Computed values

Crystal	Symmetry	System	Functional	Remark	Result	measured
SnInF3	P4/nmm	(001) surface plane, against: Si	band alignment in G0W0 (on r2SCAN's bands)	-	E_vac − E_VBM at the G0W0 level 7.22 eV; EA (G0W0) 2.11 eV; CBO vs Si (G0W0, most stable face) 2.51 eV; hole barrier height from Si (G0W0, most stable facet) 1.28 eV; minimum band offset relative to Si (G0W0) 1.28 eV	-
Li2Ca3S4	P63mc	-	HSE	-	calculated band gap Eg 3.79 eV	-
LaLuS3	Pnma	-	r²SCAN	-	calculated band gap Eg 2.63 eV	-
Sr2Ir2I	P-6m2	-	GGA-PBEsol	the magnetic order is undecided	max. atomic moment 0.13 μ_B; net magnetization 0.02 T; spin polarization ratio at the Fermi energy (absolute value) 5 %; energy by which FM order is favored over the best competing order 1 meV per magnetic atom	-
GaScTeO6	P312	-	r²SCAN	-	net spin moment 0.00 μ_B/atom	-
KSiBO4	P31c	gap: HSE06, wavelength: 193, thickness: 500	PBE with spin-orbit coupling, by independent particles and with the shift to HSE06's gap	-	electronic part of the relative permittivity at the IPA level with spin-orbit effects 2.58	-
Al2MgS4	I-4	-	PET-OMat, on slabs that it relaxed and DFT didn't	-	mean surface energy γ of the equilibrium morphology, with slab geometries optimised by an ML potential alone 0.59 J/m^2; fraction of the equilibrium crystal shape covered by its dominant {hkl} family, from slabs relaxed only with a machine-learning potential 57 %; Wulff shape flatness (slabs relaxed with an MLIP only) 1; Wulff shape elongation (slabs relaxed with an MLIP only) 1.16; equilibrium morphology sphericity from slabs optimized solely with a machine learning force field 0.94	-
SiC: 4H-SiC with 3 O added and 1 C removed, in charge state +2, structure 7d0d4f	-	-	PBEsol	-	energy relative to the starting structure -2.18 eV	-
AlGa2InSb4 under +1.4% strain	-	-	GGA-PBEsol	-	energy relative to the constituent binaries 12.7 meV/atom	-
BaAlSi	P-6m2	(10-11) surface	GGA-PBE	-	surface energy γ 0.61 J/m^2	-
CoSi2 on Si, type B, 1/3 B in plane 1, doped to 3 × 10²⁰ cm⁻³	-	-	GGA-PBEsol	-	W_sep 3.06 J/m^2	-
CrB-type NiB	-	-	GGA-PBEsol	-	heat of formation -0.30 eV/atom	formation enthalpy = -46 kJ/mol (quoted from thermochemical reference data)